{"formula": "ZrSnS4", "sg": "I-4", "xc": "DFT-r2SCAN", "remark": "doubtful", "hole mass (harmonic mean over directions) [m_e]": 1.338}
{"formula": "Al2S2Te", "sg": "I4_1md", "xc": "DFT-PBEsol", "static dielectric constant": 8}
{"formula": "SrCu2SiSe2Te2", "sg": "C2", "xc": "DFT-PBEsol", "bulk modulus [GPa]": 34}
{"formula": "Sr2IrRhN2", "sg": "Pmmm", "xc": "DFT-r2SCAN", "density of states within about 0.2 eV of the Fermi level [states/eV per atom]": 0.316, "Drude plasma energy (mean over directions) [eV]": 5.365, "resistivity times mean free path, ρλ (mean over directions) [10⁻¹⁶ Ω m²]": 14.21}
{"formula": "CO2", "sg": "R-3c", "case": "at 2 GPa", "xc": "r2SCAN+rVV10", "volume [Å³ per atom]": 12, "experiment": "CO2 (Pa-3) at ambient pressure: volume = 14.82 Å³/atom (150 K, diffraction)"}
{"formula": "Ta3W2Ru", "sg": "P4/mmm", "xc": "DFT-PBEsol", "lowest optical phonon at the zone centre (negative if imaginary) [cm⁻¹]": 80.98, "resistivity from phonons at 300 K (in the basal plane) [μΩ cm]": 10.11, "resistivity from phonons at 300 K (along c) [μΩ cm]": 13.03, "electron-phonon coupling constant λ": 0.322, "electrons' mean free path at 300 K [nm]": 11.59}
{"formula": "Sc2RuNi", "sg": "P4/mmm", "case": "under 5 GPa pressure", "xc": "DFT-HSE06", "volume [Å³ per atom]": 15}
{"formula": "Li4CuNCl2", "sg": "Immm", "xc": "HSE12s", "remark": "doubtful", "electron effective mass [electron masses]": 0.52}
{"formula": "Hf5Cd", "sg": "P4/mmm", "case": "+2% strain along the [100] axis, no transverse cell relaxation", "xc": "DFT-PBEsol", "density of states within about 0.2 eV of the Fermi level [states/eV per atom]": 1.179, "energy relative to the unstrained cell [meV/atom]": 4.501, "uniaxial stress, positive in tension [GPa]": 3.250}
{"formula": "Ta2Li", "sg": "P21/m", "case": "at 20 GPa", "xc": "CHGNet 0.3.0 (machine-learned potential)", "lowest optical phonon at the zone centre (negative if imaginary) [cm⁻¹]": 55.03}
{"formula": "Sr3CaO4", "sg": "Pm-3m", "case": "-0.5% uniaxial strain along [001]", "xc": "DFT-r2SCAN", "remark": "without LO-TO splitting", "highest zone-center phonon [cm⁻¹]": 352}
{"formula": "Ir5Al4Ge", "sg": "P4/mmm", "case": "-1% uniaxial strain along [110]", "xc": "DFT-PBEsol", "calculated band gap [eV]": 0.0}
{"formula": "Ba3MgO", "sg": "Pm-3m", "xc": "DFT (LDA)", "density of states within about 0.2 eV of the Fermi level [states/eV per atom]": 1.018}
{"formula": "Ba4Ge2SeS7", "sg": "P1", "xc": "HISS", "volume [Å³ per atom]": 28}
{"formula": "AgTeO", "sg": "P1", "xc": "DFT-PBEsol", "remark": "doubtful", "mean electronic relative permittivity": 11.28, "long-wavelength refractive index (mean over directions)": 3.359}
{"formula": "SnGe3Si6", "sg": "Imm2", "case": "(100)-plane biaxial strain: +3%", "xc": "GFN1-xTB (tight binding)", "volume [Å³ per atom]": 24}
{"formula": "AgAu4Sn", "sg": "F-43m", "xc": "DFT (LDA)", "lowest optical phonon at the zone centre (negative if imaginary) [cm⁻¹]": -60.51}
{"formula": "wurtzite BP", "sg": "P6_3mc", "xc": "DFT-PBEsol", "volume [Å³ per atom]": 12, "experiment": "BP (F-43m): volume = 11.68 Å³/atom (diffraction)"}
{"formula": "Sc4Zn3Al", "sg": "R-3m", "xc": "DFT (LDA)", "calculated band gap [eV]": 0.0}
{"formula": "Na2BaPtO4", "sg": "I-4m2", "xc": "HSE03", "lowest optical phonon at the zone centre (negative if imaginary) [cm⁻¹]": 12.73}
{"formula": "V4SeS7", "sg": "R3m", "xc": "rev-vdW-DF2", "magnetic moment [μB per atom]": 0.2}
{"formula": "In4TeSe2S", "sg": "Cm", "xc": "r2SCAN+rVV10", "formation energy [eV per atom]": -0.6}
{"formula": "Mn3Si4", "sg": "I4/mmm", "xc": "PBEsol+DMFT", "largest lasting moment of a d shell in the paramagnet [μB]": 0.426, "largest instantaneous moment of a d shell [μB]": 1.832, "mass enhancement of the quasiparticles": 1.365}
{"formula": "AuZnAl4", "sg": "I41/amd", "xc": "DFT-r2SCAN", "volume [Å³ per atom]": 18}